Calculated properties

C4Si3Ti (P3m1) by PET-OMat-S (machine-learned potential) → single-crystal elastic constant C44 61.55 GPa, polycrystalline Poisson's ratio ν (Hill average) 0.261, speed of sound (longitudinal, polycrystalline) 9.954 km s⁻¹, transverse elastic wave velocity in the polycrystal 5.663 km s⁻¹, elastic-constant Debye temperature TD 837.7 K
PtS4Zr (P-3m1) by MACE-MPA-0+D3(BJ) (machine-learned potential) → single-crystal elastic constant C44 9.54 GPa, polycrystalline Poisson's ratio ν (Hill average) 0.259
ZnPbS2 (R-3m) by PET-OMat-S (machine-learned potential) → single-crystal elastic constant C44 22.61 GPa, polycrystalline Poisson's ratio ν (Hill average) 0.424, speed of sound (longitudinal, polycrystalline) 3.422 km s⁻¹, transverse elastic wave velocity in the polycrystal 1.240 km s⁻¹, elastic-constant Debye temperature TD 151.0 K
Co2Mo (P63/mmc) by PET-OMat-S (machine-learned potential) → single-crystal elastic constant C44 97.25 GPa, polycrystalline Poisson's ratio ν (Hill average) 0.268, speed of sound (longitudinal, polycrystalline) 5.896 km s⁻¹, transverse elastic wave velocity in the polycrystal 3.318 km s⁻¹, elastic-constant Debye temperature TD 480.0 K
gallium(III) antimonide (R-3m) by DFT-PBEsol → single-crystal elastic constant C44 26.38 GPa, polycrystalline Poisson's ratio ν (Hill average) 0.259, Vickers hardness predicted by an empirical model 4.329 GPa, speed of sound (longitudinal, polycrystalline) 3.995 km s⁻¹, transverse elastic wave velocity in the polycrystal 2.280 km s⁻¹, elastic-constant Debye temperature TD 246.0 K; vs experimental value: GaSb (F-43m): Knoop hardness 4.41 GPa, longitudinal speed of sound 4.26 km/s (298 K), transverse speed of sound 2.52 km/s, Debye temperature 265 K (bulk value); GaSb (sphalerite, F-43m): Poisson's ratio 0.3
AgGa3La (I-4m2) by PET-MAD-S 1.6 (machine-learned potential) → single-crystal elastic constant C44 43.72 GPa, polycrystalline Poisson's ratio ν (Hill average) 0.288, speed of sound (longitudinal, polycrystalline) 4.094 km s⁻¹, transverse elastic wave velocity in the polycrystal 2.232 km s⁻¹, elastic-constant Debye temperature TD 271.9 K
L12 Co3Nb (Pm-3m), at 7.5 GPa by DFT-PBEsol → single-crystal elastic constant C44 196.8 GPa, polycrystalline Poisson's ratio ν (Hill average) 0.275, speed of sound (longitudinal, polycrystalline) 7.139 km s⁻¹, transverse elastic wave velocity in the polycrystal 3.980 km s⁻¹, elastic-constant Debye temperature TD 588.6 K
C2Mo3N2Nb (P3m1) by PET-MAD-S 1.6 (machine-learned potential) → single-crystal elastic constant C44 177.9 GPa, polycrystalline Poisson's ratio ν (Hill average) 0.241, speed of sound (longitudinal, polycrystalline) 7.534 km s⁻¹, transverse elastic wave velocity in the polycrystal 4.404 km s⁻¹, elastic-constant Debye temperature TD 664.2 K
β-brass (CuZn) by DFT (LDA) → single-crystal elastic constant C44 105.2 GPa, polycrystalline Poisson's ratio ν (Hill average) 0.380; vs experimental value: C44 82.4 GPa (298 K, adiabatic), Poisson's ratio 0.356 (298 K, adiabatic, Hill average of single-crystal elastic constants, ultrasonic)
CHf2N3Zr2 (R-3m) by PET-OMat-S (machine-learned potential) → single-crystal elastic constant C44 160.3 GPa, polycrystalline Poisson's ratio ν (Hill average) 0.241, speed of sound (longitudinal, polycrystalline) 6.474 km s⁻¹, transverse elastic wave velocity in the polycrystal 3.780 km s⁻¹, elastic-constant Debye temperature TD 542.9 K
In4S2SeTe (P3m1) by SevenNet-l3i5+D3(BJ) (machine-learned potential) → single-crystal elastic constant C44 7.41 GPa
Ag2Cd3Cu7 (P-4m2) by PET-OMat-S (machine-learned potential) → single-crystal elastic constant C44 45.19 GPa
Hf3N8Sn3 (R3) by PET-OMat-S (machine-learned potential) → single-crystal elastic constant C44 33.06 GPa, polycrystalline Poisson's ratio ν (Hill average) 0.368, speed of sound (longitudinal, polycrystalline) 4.793 km s⁻¹, transverse elastic wave velocity in the polycrystal 2.192 km s⁻¹, elastic-constant Debye temperature TD 294.1 K
LiMg2Co3O8 (R3m) by SevenNet-0 (machine-learned potential) → single-crystal elastic constant C44 30.90 GPa, polycrystalline Poisson's ratio ν (Hill average) 0.324, speed of sound (longitudinal, polycrystalline) 5.742 km s⁻¹, transverse elastic wave velocity in the polycrystal 2.932 km s⁻¹, elastic-constant Debye temperature TD 454.3 K
Al2GaIn3N6 (P3m1) by PET-OMat-S (machine-learned potential) → single-crystal elastic constant C44 60.62 GPa, polycrystalline Poisson's ratio ν (Hill average) 0.286, Vickers hardness predicted by an empirical model 10.87 GPa, speed of sound (longitudinal, polycrystalline) 6.510 km s⁻¹, transverse elastic wave velocity in the polycrystal 3.563 km s⁻¹, elastic-constant Debye temperature TD 497.0 K
Al2NiRh (P3m1) by PET-OMat-S (machine-learned potential) → single-crystal elastic constant C44 58.77 GPa, polycrystalline Poisson's ratio ν (Hill average) 0.303, speed of sound (longitudinal, polycrystalline) 5.919 km s⁻¹, transverse elastic wave velocity in the polycrystal 3.148 km s⁻¹, elastic-constant Debye temperature TD 436.1 K
Hg8S7Se (P3m1) by PET-OMat-S (machine-learned potential) → single-crystal elastic constant C44 14.39 GPa
AsGa3P2 (P3m1) by PET-OMAD-S (machine-learned potential) → single-crystal elastic constant C44 37.51 GPa, polycrystalline Poisson's ratio ν (Hill average) 0.258, Vickers hardness predicted by an empirical model 6.393 GPa, speed of sound (longitudinal, polycrystalline) 5.327 km s⁻¹, transverse elastic wave velocity in the polycrystal 3.043 km s⁻¹, elastic-constant Debye temperature TD 365.2 K
AsBr2RbSn2 (P-6m2) by PET-OMat-S (machine-learned potential) → single-crystal elastic constant C44 13.07 GPa, polycrystalline Poisson's ratio ν (Hill average) 0.318, speed of sound (longitudinal, polycrystalline) 2.889 km s⁻¹, transverse elastic wave velocity in the polycrystal 1.492 km s⁻¹, elastic-constant Debye temperature TD 154.4 K
Cd2Mg2S3Te (P3m1) by PET-OMat-S (machine-learned potential) → single-crystal elastic constant C44 14.93 GPa
TiMoN2 (P-3m1) by SevenNet-l3i5 (machine-learned potential) → single-crystal elastic constant C44 59.19 GPa, polycrystalline Poisson's ratio ν (Hill average) 0.358, speed of sound (longitudinal, polycrystalline) 7.351 km s⁻¹, transverse elastic wave velocity in the polycrystal 3.460 km s⁻¹, elastic-constant Debye temperature TD 535.8 K
AlAs2In2Sb (I-4m2) by PET-MAD-S 1.6 (machine-learned potential) → single-crystal elastic constant C44 36.26 GPa, polycrystalline Poisson's ratio ν (Hill average) 0.290, Vickers hardness predicted by an empirical model 4.164 GPa, speed of sound (longitudinal, polycrystalline) 4.253 km s⁻¹, transverse elastic wave velocity in the polycrystal 2.314 km s⁻¹, elastic-constant Debye temperature TD 251.9 K
AlN4ScY2 (R3m) by MACE-MPA-0 (machine-learned potential) → single-crystal elastic constant C44 110.1 GPa
Sc2Al2C2Ge (R3m) by SevenNet-0 (machine-learned potential) → single-crystal elastic constant C44 30.93 GPa
N3NbTa2 (R32) by DFT-r2SCAN → single-crystal elastic constant C44 242.8 GPa, polycrystalline Poisson's ratio ν (Hill average) 0.212, speed of sound (longitudinal, polycrystalline) 7.331 km s⁻¹, transverse elastic wave velocity in the polycrystal 4.433 km s⁻¹, elastic-constant Debye temperature TD 660.0 K
CaS3V (P4mm) by SevenNet-0 (machine-learned potential) (remark: doubtful: it relaxed to a cell whose proportions differ from the given one's by over 8%) → single-crystal elastic constant C44 10.70 GPa, polycrystalline Poisson's ratio ν (Hill average) 0.372, speed of sound (longitudinal, polycrystalline) 4.553 km s⁻¹, transverse elastic wave velocity in the polycrystal 2.053 km s⁻¹, elastic-constant Debye temperature TD 245.2 K
AsIn2P (P-4m2) by PBE+D4 → single-crystal elastic constant C44 37.11 GPa, polycrystalline Poisson's ratio ν (Hill average) 0.297, Vickers hardness predicted by an empirical model 4.222 GPa, speed of sound (longitudinal, polycrystalline) 4.330 km s⁻¹, transverse elastic wave velocity in the polycrystal 2.326 km s⁻¹, elastic-constant Debye temperature TD 257.9 K
GaInP2 (P3m1) by GFN1-xTB (tight binding) → single-crystal elastic constant C44 26.36 GPa
LaLuO2S (P3m1) by SevenNet-l3i5 (machine-learned potential) → single-crystal elastic constant C44 13.22 GPa, polycrystalline Poisson's ratio ν (Hill average) 0.315, speed of sound (longitudinal, polycrystalline) 3.455 km s⁻¹, transverse elastic wave velocity in the polycrystal 1.797 km s⁻¹, elastic-constant Debye temperature TD 215.1 K
CaYPS (P4/mmm), on the lattice of CaYAsS by SevenNet-0 (machine-learned potential) → single-crystal elastic constant C44 30.69 GPa
As2Ga3P (P3m1), on the lattice of In3PAs2 by GFN1-xTB (tight binding) → single-crystal elastic constant C44 22.65 GPa, polycrystalline Poisson's ratio ν (Hill average) 0.159, speed of sound (longitudinal, polycrystalline) 3.861 km s⁻¹, transverse elastic wave velocity in the polycrystal 2.459 km s⁻¹, elastic-constant Debye temperature TD 266.6 K
CdPbSe2 (R-3m) by MACE-MPA-0 (machine-learned potential) → single-crystal elastic constant C44 21.80 GPa, polycrystalline Poisson's ratio ν (Hill average) 0.325, speed of sound (longitudinal, polycrystalline) 3.183 km s⁻¹, transverse elastic wave velocity in the polycrystal 1.619 km s⁻¹, elastic-constant Debye temperature TD 180.9 K